Calculated properties

| Formula | Symmetry | Case | Functional | Bulk modulus B [GPa] | observed |
|---|---|---|---|---|---|
| bcc Ta | - | - | PBEsol | 211 | bulk modulus 200 GPa |
| tetragonal SnO | P4/nmm | in the PbO lattice | LDA | 21 | SnO (P4/nmm): bulk modulus 35 GPa (powder, energy-dispersive X-ray diffraction under pressure) |
| rhombohedral HgZnSSe | R3m | - | Stillinger-Weber (force field) | 68 | - |
| BSb | F-43m | - | MACE-MPA-0 (machine-learned potential) | 139 | - |